Computed values

Pb₃ZnSTe₃ [R3m] | r²SCAN | volume: 37 A^3/atom
MgZn₂Se₃ [I-4m2] | r²SCAN | lattice parameter a: 4.065 angstrom | c: 17.32 angstrom | mass density: 4.549 g/cm^3 | mean nearest-neighbour distance: 2.479 angstrom | shortest center-to-vertex distance in the Mg coordination polyhedron: 2.551 angstrom | maximum first-shell bond length around magnesium: 2.551 angstrom
CdGaSbS [R3m], biaxially strained by -2.4% in the (11-20) plane | LDA | volume: 25 A^3/atom
Cs₃F₂Br [P-3m1], biaxially strained by -1.5% in the (10-10) plane | r²SCAN | c: 11.13 angstrom | mass density: 4.402 g/cm^3 | mean nearest-neighbour distance: 3.110 angstrom | shortest center-to-vertex distance in the Cs coordination polyhedron: 3.027 angstrom | maximum first-shell bond length around cesium: 3.076 angstrom | (10-10) out-of-plane strain: 1.721 %
Y₂B₂O₄SeS [Cm] | PBEsol | static dielectric constant ε_0: 10
Li4Ba2Ca2SbAs3 [Cm] | SCAN+rVV10 (remark: doubtful) | effective mass of electrons: 0.45 m_0
titanium dioxide (TiO₂) [P3₂21] | PBEsol (remark: without LO-TO splitting) | highest Γ-point phonon frequency: 975 cm⁻¹ [experiment: TiO2 (P42/mnm): highest zone-centre phonon 828 cm⁻¹ (300 K, polarised Raman)]
Ti3InN [Pm-3m], -2% biaxial strain in the (001) plane | PET-OMat-S (machine-learned potential) (remark: without LO-TO splitting) | highest Γ-point phonon frequency: 612 cm⁻¹
FeAs₂O [Pmc2₁], -2.4% strain applied along the [100] axis | PBEsol+DMFT | calculated band gap: 0.9 eV
BeCd₄Se₃Te₂ [Imm2] | HSE06 | lowest ω_opt(Γ) (< 0 if imaginary): 30.73 cm⁻¹
ordered BaSr₀.₅Ca₃.₅Zn [I4mm] | PET-OMat-S (machine-learned potential) | E_f: -0.1 eV/atom
LaPtSi3 [I4mm] | rev-vdW-DF2 | volume: 19 A^3/atom
CsZnBiF₆ [P312], biaxially strained by -0.5% in the (10-10) plane | rev-vdW-DF2 | calculated band gap: 4.4 eV
TaNiSi [F-43m], P = 15 GPa | HSE12s | calculated band gap: 0.0 eV
ZrTiHfS₆ [Cm] | MACE-MPA-0+D3(BJ) (machine-learned potential) | isotropic shear modulus μ (Hill approximation): 25.59 GPa | E_Hill: 64.45 GPa | VRH Poisson's ratio: 0.260
KAl₂BiO₆ [R3], P = 8 GPa | r²SCAN+D3(BJ) | lowest ω_opt(Γ) (< 0 if imaginary): 181.8 cm⁻¹